First-principles data

With MACE-MPA-0 (machine-learned potential), we obtain for orthorhombic Ti<sub>2</sub>Cr<sub>2</sub>CN (Imma, #74) a V/N of 11 A^3/atom.

In the lab, unstrained NiSi (Pnma) shows a volume of 12.09 Å³/atom (diffraction). With HSEsol, we obtain for B20 NiSi (under uniaxial strain of +2.4% in the [111] direction) a V/N of 11 A^3/atom.